Calculated properties

DFT-PBEsol predicts that Mn3NiC (P4/mmm) (on the lattice of Mn3NiN) (remark: doubtful) has a D(E) averaged from about 0.2 eV below to about 0.2 eV above E_F of 0.623 states/eV per atom, a DOS spin polarization near E_F of 50.41 % and a largest local spin magnetic moment μ_spin of 3.468 Bohr magnetons.
WC gives ScSbO4 (No. 65) a CBM effective mass of 0.33 m_0.
DFT-r2SCAN predicts that CrPS4 (No. 12) (nonmagnetic calculation) (remark: doubtful: it includes the strain energy of another functional's geometry) has an energy relative to the FM-initialized state of 1904 meV per Cr atom.
DFT-r2SCAN predicts that ZrTiN2 (No. 8) has a D(E) averaged from about 0.4 eV below to about 0.4 eV above E_F of 0.377 states/eV per atom and a total energy with respect to the C2/m-ordered phase of 5.143 meV per atom.
DFT-PBEsol gives VZr2N3 (No. 139) (lattice fixed to that of HfZr2N3) a calculated band-gap energy of 0.00 eV.
PBE0 gives HfGeO4 (No. 115) a calculated band-gap energy of 3.15 eV.
PBE+D3(BJ) gives Al2SeS (No. 187) a calculated E_g (direct) of 2.341 eV.
DFT-PBEsol predicts that NbWV2O8 (Pmmm) has a D(E) averaged from about 0.4 eV below to about 0.4 eV above E_F of 0.500 states/eV per atom, a DOS spin polarization near E_F of 55.26 % and a largest local spin magnetic moment μ_spin of 1.712 Bohr magnetons.
DFT-HSE06 predicts that MgZn2O3 (I-4m2) (-1.2% biaxial strain in the (001) plane) has a calculated E_g (direct) of 3.170 eV. Measurements on MgZn2O3 (alloy, P63mc) find a band gap of 3.99 eV (film, optical transmission).
PBE+D3(BJ) gives Zn3Cu5O8 (P4mm) a net magnetic moment μ of 0.05 μB/atom.
EAM (force field) predicts that tetrataenite (NiFe) (biaxially strained by +1.5% in the (001) plane) has a strain-induced change in total energy of 1.556 meV per atom and a mean biaxial stress (tension positive) of 1.292 GPa.
PBE+D3(BJ) gives WTiS3Se (No. 156) (remark: doubtful) a D(E) averaged from about 0.2 eV below to about 0.2 eV above E_F of 0.277 states/eV per atom.
PET-MAD-S 1.6 (machine-learned potential) predicts that Ge5C3 (Pm) has a G_H of 89.24 GPa and a Hill-averaged Young's modulus of 217.6 GPa.
GFN1-xTB (tight binding) predicts that Al4P2AsSb (No. 160) has a cell volume per atom of 22.2 Å^3/atom.
PBEsol+D3(BJ) gives Mg3CTe (No. 221) (biaxially strained by +1.6% in the (001) plane) a calculated band-gap energy of 0.64 eV.
PET-MAD-S 1.6 (machine-learned potential) predicts that SbGa2P3 (No. 44) (8 GPa) has a cell volume per atom of 17.1 Å^3/atom.
DFT-PBE predicts that Zn4SnSe5 (No. 166) has a volumetric mass density of 6.179 g/cc, a mean NN distance of 2.712 Å, a unit-cell parameter a of 3.886 Å, a unit cell dimension c of 47.78 Å and an average of the 6 shortest interatomic distances from the Zn site of 2.712 Å.
PBE+U predicts that Ba4VRuO8 (No. 123) has a ΔH_f of -2.71 eV per atom.
PBE+D3(BJ) predicts that Al2AsP (No. 115) (-3% uniaxial strain parallel to [001]) has a wavenumber of the lowest-lying optical phonon at the Brillouin zone centre (negative if imaginary) of 113.2 cm^-1.
DFT-PBEsol gives CsRbPdIBr5 (Imm2) a ΔH_f of -1.14 eV per atom.
DFT-r2SCAN predicts that InGa3N4 (No. 156) has a cell volume per atom of 12.4 Å^3/atom.
DFT-PBEsol gives CuMnO2 (C2/m) (+1.5% uniaxial strain along [010], other dimensions held) a net magnetic moment μ of 1.00 μB/atom.
DFT (LDA) predicts that Co2GaSn (No. 123) (9 GPa) has a mean Fermi speed of 4.326 10⁵ m/s and a largest local spin magnetic moment μ_spin of 0.684 Bohr magnetons.
PBE+D4 predicts that CdZn4Te5 (I-4m2) (at 6 GPa) has a cell volume per atom of 27.0 Å^3/atom.